Simulation summary

- orthorhombic NSc4 (Cmce): r2SCAN cell volume per atom 19.9 Å^3/atom
- orthorhombic FeNi4Pt3 (Pmm2): PBEsol cell volume per atom 12.5 Å^3/atom
- tetragonal Cu8W (I4/mmm): HSE06 cell volume per atom 12.5 Å^3/atom
- CaSnCd2O4 (Pmm2): PBEsol cell volume per atom 17.6 Å^3/atom
- tetragonal Nb3W2 (I4/mmm): HSE06 cell volume per atom 16.9 Å^3/atom
- trigonal CoIr2PdSi2 (P3m1): PET-OMat-S (machine-learned potential) cell volume per atom 13.4 Å^3/atom
- Al3In2P2Sb3 (Cm): PET-OMat-S (machine-learned potential) cell volume per atom 28.4 Å^3/atom
- monoclinic Cl3H (P21/m): r²SCAN+D3(BJ) cell volume per atom 23.4 Å^3/atom
- BaZrN2 (P4/nmm): HSE06 cell volume per atom 18.1 Å^3/atom
- cubic PdTe (Fm-3m), +1.5% biaxial strain parallel to (001): optB88-vdW cell volume per atom 23.3 Å^3/atom; vs experimental value: unstrained PdTe (P63/mmc): volume 21.17 Å³/atom (diffraction)
- PbCdSe2 (P63mc), -3% uniaxial strain along [11-20]: r2SCAN cell volume per atom 30.2 Å^3/atom
- TiTaIrNi5 (Pmm2), -1.5% biaxial strain in the (010) plane: PBEsol cell volume per atom 11.9 Å^3/atom